Calculated properties

rhombohedral Mo2Ta3 [R-3m, rhombohedral], Ti substituting for Ta (next to 7 Mo and 7 Ta), 1 of 21 replaced / PET-MAD-S 1.6 (machine-learned potential) / energy of substitution -0.05 eV
monoclinic Ni3Pd2Mn2Fe [P2/m, monoclinic] / MACE-MPA-0 (machine-learned potential) (remark: not the ground state) / bulk modulus 154 GPa
tetragonal InPdMg5 [P4/mmm, tetragonal], Cd substituting for In, 1 of 4 replaced / DFT-PBEsol / mean density of states in a window of roughly ±0.4 eV centred on E_F 0.369 states/eV per atom
cubic IrMn3 [Pm-3m, cubic], (111) slab, film 6.2 angstroms in thickness / DFT-PBEsol (remark: doubtful) / γ_surf 2.70 J/m2
tetragonal AlIn2Sc5 [I4/mmm, tetragonal], (100) slab, film 6.7 angstroms in thickness / DFT-HSE06 / mean density of states in a window of roughly ±0.2 eV centred on E_F 0.862 states/eV per atom
hexagonal Fe7B3 [P6_3mc, hexagonal] / DFT-HSE06 / mean density of states in a window of roughly ±0.4 eV centred on E_F 0.264 states/eV per atom / spin polarization near the Fermi level -34.54 % / largest local magnetic moment (spin contribution) 2.845 μ_B
tetragonal Pt2ThB2C [I4/mmm, tetragonal], (100) slab, film 7.6 angstroms in thickness / SOGGA / computed E_g 0.00 eV [measured: bulk Pt2ThB2C (I4/mmm): band gap = 0 eV (a metal, no gap)]
Bi2InPd6, slab model of the (10-10) surface, ~13 Å thick, indexed on the ordered crystal's axes, outermost Pd replaced by Ag / DFT-r2SCAN / E_vac − E_F 4.24 eV
CdGeO3 [C2/c], (001) surface, 5.3 Å film / DFT (LDA) / ionization potential 6.33 eV
tetragonal RuTi2Si2 [P4/mbm, tetragonal] / DFT-PBEsol / ΔE_f -0.83 eV/atom
monoclinic ThLi2K2S4 [C2/m, monoclinic] / DFT-PBEsol / Voigt–Reuss–Hill shear modulus 16.52 GPa / E_Hill 42.55 GPa / ν (Hill average) 0.288 / isotropic aggregate V_P 3.962 km s⁻¹ / polycrystalline transverse sound velocity 2.161 km s⁻¹
hexagonal CuSc6Te2 [P-62m, hexagonal] / HISS / mean density of states in a window of roughly ±0.4 eV centred on E_F 0.649 states/eV per atom